Computed values

| Formula | Symmetry | Functional | Bulk modulus [GPa] | measured |
|---|---|---|---|---|
| trigonal LiCu₂Se₂ | P3̄m1 | DFT (r2SCAN) | 51 | - |
| α-Sr₂V₂O₇ | - | DFT (r2SCAN) | 58 | - |
| tetragonal Ti₂MnB₂ | P4/mbm | DFT (r2SCAN) | 239 | - |
| orthorhombic Zr₂GeSi₃ | Pmmn | DFT (r2SCAN) | 127 | - |
| tetragonal Hf₂NbIn | P4/mmm | DFT (r2SCAN) | 115 | - |
| NaPb4S5 | Immm | r²SCAN+rVV10 | 54 | - |
| trigonal CsCu₃O₂ | P3̄m1 | r²SCAN+U | 22 | - |
| orthorhombic Ba₄FeTaO₈ | Cmmm | r²SCAN+U | 111 | - |
| hexagonal Li₂O₂ | P6₃/mmc | r²SCAN+U+rVV10 | 84 | bulk modulus 94.77 GPa (powder, synchrotron XRD in a diamond anvil cell to 57 GPa) |
| orthorhombic HfTi₂N₄ | Cmcm | DFT (r2SCAN) | 266 | - |
| monoclinic La₃RhPd | P2₁/c | DFT (r2SCAN) | 49 | - |
| monoclinic PrPt₈P₂ | C2/m | DFT (r2SCAN) | 198 | - |
| Ca2Au3Ga2 | Cmcm | DFT (r2SCAN) | 76 | - |
| Hg2Zn2TeSe3 | C2 | r²SCAN+rVV10 | 56 | - |
| rhombohedral TiNb₄Mo₃ | R3̄m | DFT (PBEsol) | 206 | - |
| triclinic Ca₄Ge₄O₁₁ | P1 | r²SCAN+rVV10 | 120 | - |
| orthorhombic Li₃VO₄ | Pmn2₁ | DFT (r2SCAN) | 70 | - |
| monoclinic Mg₂HgSe₃ | Cc | r²SCAN+rVV10 | 51 | - |
| CoIn2Si2 | C2/m | DFT (r2SCAN) | 90 | - |
| tetragonal BaCu₄As₃ | P4/mmm | DFT (r2SCAN) | 73 | - |
| orthorhombic Tm₂Te₃ | Fddd | r²SCAN+rVV10 | 39 | - |
| monoclinic Tl₂Sn₂S₅ | C2/c | r²SCAN+rVV10 | 35 | - |
| orthorhombic Na₂AgSb | Cmcm | DFT (r2SCAN) | 27 | - |
| tetragonal Pd₂CuCd | P4/mmm | DFT (r2SCAN) | 148 | - |
| rhombohedral La₄Ti₃O₁₂ | R3̄ | DFT (PBEsol) | 165 | - |
| rhombohedral In₆MoO₁₂ | R3̄ | DFT (r2SCAN) | 172 | - |
| trigonal GaSiO₃ | P3̄1m | DFT (PBEsol) | 149 | - |
| monoclinic Mg₃Cu₄Al₂ | C2/m | DFT (r2SCAN) | 97 | - |
| Heusler Fe₂VAl | - | DFT (r2SCAN) | 239 | - |
| orthorhombic MnIrO₄ | Cmmm | DFT (r2SCAN) | 224 | - |
| Co6Si2B | P-62m | DFT (r2SCAN) | 230 | - |
| NaCl-type PrN | - | r²SCAN+rVV10 | 146 | - |